WC gives NbTi3O8 (No. 10) ((010) biaxial strain, ε = -1%) a calculated band gap of 0.00 eV.
DFT-PBEsol predicts that KNa2CuO2 (No. 107) has a lattice constant a of 4.378 Å, a lattice constant c of 10.54 Å, a density of 2.969 g/cm³ and a mean distance to the nearest neighbour of 2.111 Å.
DFT (LDA) gives MgCdZn2O4 (No. 6) (+2% [001] uniaxial strain) a calculated smallest direct gap of 0.686 eV.
DFT-PBEsol predicts that Mg5Al (No. 10) has a density of states within about 0.4 eV of the Fermi level of 0.388 states/eV per atom.
DFT-PBEsol gives Ga5PAs3Sb (No. 160) (same cell size and shape as In5PAs3Sb) (remark: without LO-TO splitting) a top optical phonon of 257 cm-1.
CHGNet 0.3.0 (machine-learned potential) gives TiCoNiSi6 (I4mm) (+3% uniaxial strain along [100]) an energy relative to the unstrained cell of 3.552 meV/atom and a uniaxial stress, positive in tension of 2.649 GPa.
DFT-PBE gives a 2D form of Sn2VS4Se2 a largest spin moment on one atom of 1.039 μB.
PBE+D3(BJ) predicts that W3MoS7Se (No. 156) (-0.5% [1-100] uniaxial strain) has a lattice constant a of 3.156 Å, a lattice constant c of 24.42 Å, a density of 7.473 g/cm³, a mean distance to the nearest neighbour of 2.412 Å, a shortest distance from S to its first shell of neighbours of 2.390 Å and a longest distance from S to its first shell of neighbours of 2.410 Å.
DFT-PBEsol gives HfZr3O8 (No. 121) a lowest optical phonon at the zone centre (negative if imaginary) of 85.30 cm⁻¹, a mean electronic relative permittivity of 5.481, a long-wavelength refractive index (mean over directions) of 2.341 and a birefringence (extraordinary less ordinary index) of -0.121.
LDA+U gives Sr2Mn2O5 (Pbam) (spins alternating (100) planes) a net moment of 0.00 μB/atom.
PET-OMat-S (machine-learned potential) gives tetragonal SrTiO3 (No. 140) (remark: without LO-TO splitting) a top optical phonon of 791 cm-1. Experiment gives SrTiO3 (cubic perovskite, Pm-3m) a highest zone-centre phonon of 544 cm⁻¹ (single crystal, 300 K, infrared ellipsometry).
PET-OMAD-S (machine-learned potential) gives InSb (No. 59) (-1% [010] uniaxial strain) an energy relative to the unstrained cell of 0.970 meV/atom and a uniaxial stress, positive in tension of -1.196 GPa.
PET-OMat-S (machine-learned potential) predicts that CuZn7C2 (No. 123) (remark: without LO-TO splitting) has a top optical phonon of 654 cm-1.
DFT-PBEsol predicts that Pb2CGe (No. 160) has a calculated band gap of 0.00 eV.
MACE-MPA-0 (machine-learned potential) gives HfSiN2O (No. 4) an energy of formation of -1.87 eV/atom.
GW (G0W0@PBE) predicts that Pb2HfTiO6 (No. 99) has a calculated smallest direct gap of 3.592 eV.
DFT-PBE gives cubic Ag2O (Pn-3m) a lowest optical phonon at the zone centre (negative if imaginary) of 38.71 cm⁻¹.
PBE+D3(BJ) gives TiNbS4 (P3m1) an energy of formation of -1.27 eV/atom.
PBE+D3(BJ) predicts that Nb2WZrSe8 (No. 44) has a density of 7.019 g/cm³, a mean distance to the nearest neighbour of 2.587 Å, a lattice constant a of 3.424 Å, a lattice constant b of 25.24 Å, a lattice constant c of 5.983 Å and a mean distance from the Zr site to its 6 nearest neighbours of 2.665 Å.
PBE0@PBE gives Rb4HgP2 (No. 166) (same cell size and shape as K4HgP2) a calculated smallest direct gap of 2.604 eV.
DFT-PBEsol predicts that Ga5AlN6 (No. 156) ((0001) biaxial strain, ε = +2.4%) has a volume of 11.6 Å³/atom.
DFT-PBEsol predicts that rock-salt HfN (Fm-3m) has an energy of formation of -1.87 eV/atom. As measured, HfN (Fm-3m) has a formation enthalpy of -374 kJ/mol (298 K).
DFT-PBEsol gives a sheet of In2SeS (remark: doubtful) an ionization energy of 6.31 eV.
DFT-PBE predicts that HfNiGe2 (Pmn21) (-1.2% uniaxial strain along [001]) has a density of states within about 0.2 eV of the Fermi level of 0.377 states/eV per atom.